First-principles data

rigid-ion Morse (force field) predicts that orthorhombic Ca2O4Zr (space group Pbam) (remark: without LO-TO splitting) has a maximum zone-center phonon frequency (no LO-TO splitting) of 767 cm⁻¹.

GGA-PBEsol predicts that orthorhombic C3MoTi3 (space group Cmcm) (remark: without LO-TO splitting) has a maximum zone-center phonon frequency (no LO-TO splitting) of 721 cm⁻¹.

MACE-MPA-0 (machine-learned potential) gives monoclinic Ga5Mg (space group C2/m) (remark: without LO-TO splitting) a maximum zone-center phonon frequency (no LO-TO splitting) of 200 cm⁻¹.

SevenNet-l3i5 (machine-learned potential) gives Sc6PdSi2 (space group P-62m) (remark: without LO-TO splitting) a maximum zone-center phonon frequency (no LO-TO splitting) of 242 cm⁻¹.

MACE-MPA-0 (machine-learned potential) gives tetragonal As5GaIn4 (space group I-4m2) (remark: without LO-TO splitting) a maximum zone-center phonon frequency (no LO-TO splitting) of 227 cm⁻¹. Experimentally, In0.8Ga0.2As (alloy, F-43m) has a highest zone-centre phonon of 250 cm⁻¹ (far-infrared reflectivity).

PET-OMAD-S+D3(BJ) (machine-learned potential) predicts that monoclinic Al2GaPSb2 (space group Cm) (remark: without LO-TO splitting) has a maximum zone-center phonon frequency (no LO-TO splitting) of 419 cm⁻¹.

GGA-PBEsol gives rhombohedral CdPb2S5Sn2 (space group R-3m) (remark: without LO-TO splitting) a maximum zone-center phonon frequency (no LO-TO splitting) of 239 cm⁻¹.

GGA-PBEsol predicts that tetragonal InNi4Sn6 (space group I-42m) (remark: without LO-TO splitting) has a maximum zone-center phonon frequency (no LO-TO splitting) of 234 cm⁻¹.

MACE-MPA-0 (machine-learned potential) gives tetragonal C5HfTi4 (space group I4/m) (remark: without LO-TO splitting) a maximum zone-center phonon frequency (no LO-TO splitting) of 666 cm⁻¹.

GGA-PBEsol gives orthorhombic AgCu9 (space group Pmmm) (remark: without LO-TO splitting) a maximum zone-center phonon frequency (no LO-TO splitting) of 249 cm⁻¹.

GGA-PBEsol predicts that Hf4Ru3Ir (space group I4/mmm) (remark: without LO-TO splitting) has a maximum zone-center phonon frequency (no LO-TO splitting) of 200 cm⁻¹.

PET-OMat-S (machine-learned potential) gives YNi2Zn4 (space group I4/mmm) (remark: without LO-TO splitting) a maximum zone-center phonon frequency (no LO-TO splitting) of 247 cm⁻¹.

PET-MAD-S 1.6 (machine-learned potential) gives tetragonal C5Hf4V (space group I4/mmm) (remark: without LO-TO splitting) a maximum zone-center phonon frequency (no LO-TO splitting) of 736 cm⁻¹.

SevenNet-0 (machine-learned potential) predicts that cubic IrNbTaTi (space group F-43m) (remark: without LO-TO splitting) has a maximum zone-center phonon frequency (no LO-TO splitting) of 168 cm⁻¹.

GGA-PBEsol predicts that WRh3 (space group I4/mmm) (remark: without LO-TO splitting) has a maximum zone-center phonon frequency (no LO-TO splitting) of 234 cm⁻¹.

PET-MAD-S 1.6 (machine-learned potential) predicts that MgCd2STe2 (space group Cm) (remark: without LO-TO splitting) has a maximum zone-center phonon frequency (no LO-TO splitting) of 330 cm⁻¹.

PET-MAD-S 1.6 (machine-learned potential) predicts that trigonal Al2N2Ti3V (space group P3m1) (remark: without LO-TO splitting) has a maximum zone-center phonon frequency (no LO-TO splitting) of 594 cm⁻¹.

PET-OMat-S (machine-learned potential) gives tetragonal CuGe2MnSr (space group I-4m2) (remark: without LO-TO splitting) a maximum zone-center phonon frequency (no LO-TO splitting) of 228 cm⁻¹.

GGA-PBEsol gives tetragonal Co2CsP2 (space group I4/mmm) (remark: without LO-TO splitting) a maximum zone-center phonon frequency (no LO-TO splitting) of 400 cm⁻¹.

MACE-MPA-0 (machine-learned potential) gives tetragonal Nb6PdW (space group I4/mmm) (remark: without LO-TO splitting) a maximum zone-center phonon frequency (no LO-TO splitting) of 218 cm⁻¹.

GGA-PBEsol gives rhombohedral Al2Mo4TaW (space group R-3m) (remark: without LO-TO splitting) a maximum zone-center phonon frequency (no LO-TO splitting) of 324 cm⁻¹.

PET-OMAD-S (machine-learned potential) gives monoclinic AlGaIn2S6 (space group C2/c) (remark: without LO-TO splitting) a maximum zone-center phonon frequency (no LO-TO splitting) of 474 cm⁻¹.

PET-OMat-S (machine-learned potential) gives AgZn4 (space group Immm) (remark: without LO-TO splitting) a maximum zone-center phonon frequency (no LO-TO splitting) of 160 cm⁻¹.

PET-OMat-S (machine-learned potential) predicts that monoclinic La3PSe2 (space group C2/m) (remark: without LO-TO splitting) has a maximum zone-center phonon frequency (no LO-TO splitting) of 254 cm⁻¹.